DFT results

HSE06+D3 run on BSe (Fmm2), two-dimensional (2D) nanosheet, 1 layer finished: calculated smallest direct gap = 4.293 eV, hole mass (harmonic mean over directions) = 0.210 m_e
DFT (LDA) run on Sn₂PbK₂Se₄ (C2/m), (010) face, 6.2 Å film finished: calculated smallest direct gap = 1.105 eV
DFT-HSE06 run on IrSbS (Pca2₁), (010) face, 12.0 Å film finished: calculated smallest direct gap = 0.929 eV
DFT-HSE06 run on InZnAsSe (R3m), (112̄0) face, 12.5 Å film finished: calculated smallest direct gap = 1.738 eV
DFT-PBEsol run on SnNaF₂Br (P2₁/m), (010) face, 4.0 Å film finished: calculated smallest direct gap = 4.069 eV
HSE03 run on ThCs₂I₆ (Fm3̄m) finished: calculated smallest direct gap = 3.804 eV
DFT-r2SCAN run on β-KBH₄, (001) face, 13.0 Å film finished: calculated smallest direct gap = 6.425 eV
PBEsol+D3 run on SnAu₂SrS₄ (I222), (010) face, 11.4 Å film finished: calculated smallest direct gap = 1.405 eV
DFT-r2SCAN run on ZrSeTe (P6₃mc), two-dimensional (2D) nanosheet, 5 layers (remark: doubtful: the gap is so narrow that the bands may be crossed or inverted) finished: calculated smallest direct gap = 0.634 eV
HISS+SOC run on ZnHgS₂, thin (100)-oriented layer, about 10 Å thick (on the ordered crystal's own axes) finished: calculated smallest direct gap = 2.697 eV
HSE12 run on Zn₂SnMgO₄ (Cm), (010) face, 5.0 Å film finished: calculated smallest direct gap = 3.345 eV
HSE12s run on HgAg₂GeTe₄ (I4̄2m) finished: calculated smallest direct gap = 0.268 eV
DFT-PBEsol run on AgCl (R3m) finished: calculated smallest direct gap = 1.040 eV [experimental value: AgCl (Fm-3m): smallest direct gap = 5.15 eV]
DFT-r2SCAN run on Ga₃In₂As₂Sb₃ (Imm2), (010) face, 8.6 Å film finished: calculated smallest direct gap = 0.610 eV
DFT-r2SCAN run on La₂SrS₂F₄ (I4/mmm), (100) face, 6.0 Å film finished: calculated smallest direct gap = 1.966 eV
DFT (LDA) run on Sc2Se3 (R-3m) finished: calculated smallest direct gap = 1.732 eV [experimental value: Sc2Se3 (Fddd): band gap = 2.13 eV]
r2SCAN+D3(BJ)-ATM run on Sc₄CSn₂ (I4/mmm), (001) face, 14.8 Å film (remark: doubtful: the gap is so narrow that the bands may be crossed or inverted) finished: calculated smallest direct gap = 0.130 eV
GLLB-SC run on CaHI (P4/nmm), two-dimensional (2D) nanosheet, 1 layer finished: calculated smallest direct gap = 6.557 eV
GW (G₀W₀@r2SCAN) run on In2GaTeSe2 (Cm) finished: calculated smallest direct gap = 1.472 eV
HISS+SOC run on TaLi₃O₄ (C2/m), (010) face, 6.1 Å film finished: calculated smallest direct gap = 6.950 eV [experimental value: bulk TaLi3O4 (alloy, Fm-3m): smallest direct gap = 4.95 eV (diffuse reflectance)]
sX-LDA run on RuPSe (P21/c), (010) surface, 5.9 Å film finished: calculated smallest direct gap = 0.773 eV
r2SCAN+D3(BJ) run on MoSeTe (Pnnm), two-dimensional (2D) nanosheet, 1 layer finished: calculated smallest direct gap = 1.354 eV
HSE03 run on Cs₂S (Pnma) finished: calculated smallest direct gap = 2.875 eV
DFT-HSE06 run on VRbCl₆ (C2/m), (010) face, 13.8 Å film finished: calculated smallest direct gap = 1.985 eV